Computed values

GaSe2 (P1) (+1.6% uniaxial strain along [100]) was studied in hybrid DFT (HSE06), where its calculated energy band gap equals 1.54 eV.
Within hybrid DFT (HSE06), tetragonal MgZrNi₂ (#131) is found to have a calculated energy band gap of 0.00 eV.
Within hybrid DFT (HSE06), orthorhombic BeHg₃Se₂Te₂ (#35) is found to have a calculated energy band gap of 0.78 eV.
Within EV93, tetragonal MnNiZn₄Cd₂ (#123) is found to have a calculated energy band gap of 0.00 eV.
Within hybrid DFT (HSE06), orthorhombic Co₆Sn₅Al (#65) (under biaxial strain of +3.6% in the (010) plane) is found to have a calculated energy band gap of 0.00 eV.
NiPt2Cu3 (Pmmm) was studied in hybrid DFT (HSE06), where its calculated energy band gap equals 0.00 eV.
monoclinic CaCuO₂ (#11) (P = 6 GPa) was studied in r2SCAN+D3(BJ), where its calculated energy band gap equals 0.00 eV. Experimentally, CaCuO2 (P4/mmm) at ambient pressure has a band gap of 1.5 eV.
stannite Cu2ZnSiS4 (I-42m) (+1.6% biaxial strain in the (110) plane, other dimensions held) was studied in DFT (PBEsol), where its calculated energy band gap equals 1.09 eV. When unstrained Cu2ZnSiS4 (α, orthorhombic) is measured, the band gap is 3.25 eV.
sinoite (Si₂N₂O) was studied in GW (G₀W₀@HSE06), where its calculated energy band gap equals 7.51 eV.
Within DFT (PBEsol), orthorhombic Cs₂TlI₃ (#71) is found to have a calculated energy band gap of 3.21 eV.
monoclinic Hg₃SbI₃ (#6) was studied in hybrid DFT (HSE06), where its calculated energy band gap equals 0.97 eV.
Within WC, Na3TaS4 (I-42m) is found to have a calculated energy band gap of 2.74 eV.
trigonal Hg₃Zn₃S₄Te₂ (#156) was studied in DFT (PBEsol), where its calculated energy band gap equals 0.00 eV.
Within HISS+SOC, triclinic Ag₃BiO₄ (#1) is found to have a calculated energy band gap of 0.00 eV.
orthorhombic AgF₂ (#71) (under biaxial strain of +1.5% in the (010) plane) was studied in HSE06+D3(BJ), where its calculated energy band gap equals 0.00 eV. Experimentally, unstrained AgF2 (alpha-AgF2, Pbca) has a band gap of 2.2 eV (ceramic, spectroscopic ellipsometry).
orthorhombic URe₂ (under biaxial strain of +2% in the (001) plane) was studied in TASK, where its calculated energy band gap equals 0.00 eV.